When Ga4Te2SeS (space group Pm) (+2% uniaxial strain along [010]) is calculated with r2SCAN+D3(BJ), the volume per atom is 27.0 Å³ per atom.
When Ru7Pb3 (space group C2/m) is calculated with r²SCAN, the volume per atom is 16.4 Å³ per atom.
When Ti$_{2}$W$_{5}$ (space group C2/m, monoclinic) is calculated with EAM (force field), the volume per atom is 16.3 Å³ per atom.
We ran r²SCAN on Ru$_{7}$Co (space group Fm$\bar{3}$m, cubic) (+1.6% biaxial strain in the (001) plane) and found that its volume per atom is 13.4 Å³ per atom.
When Ni6Al5Si (space group Cmmm) is calculated with r2SCAN+rVV10, the volume per atom is 11.5 Å³ per atom.
When Nb$_{3}$Cr$_{2}$Mo$_{4}$ (space group P$\bar{3}$m1, trigonal) is calculated with MACE-MPA-0 (machine-learned potential), the volume per atom is 15.6 Å³ per atom.
When TaNbRu$_{2}$Cu$_{4}$ (space group Pmm2, orthorhombic) (+1% uniaxial strain along [001]) is calculated with r²SCAN, the volume per atom is 13.7 Å³ per atom.
When WVSe4 (space group Cmm2) is calculated with r2SCAN+rVV10, the volume per atom is 20.6 Å³ per atom.
We ran PET-OMat-S (machine-learned potential) on YRh$_{2}$B$_{2}$C (space group I4/mmm, tetragonal) and found that its volume per atom is 12.4 Å³ per atom.
We ran MEAM (force field) on MnFe7 (space group I4/mmm) and found that its volume per atom is 11.8 Å³ per atom.
We ran r²SCAN on VTiCN (space group R3m) and found that its volume per atom is 9.3 Å³ per atom.
Experiment gives unstrained Pt3Ag (Pm-3m) a volume of 14.83 Å³/atom (diffraction). We ran PET-MAD-S 1.6 (machine-learned potential) on L12 Pt3Ag (space group Pm-3m) (+1.5% uniaxial strain along [111]) and found that its volume per atom is 15.7 Å³ per atom.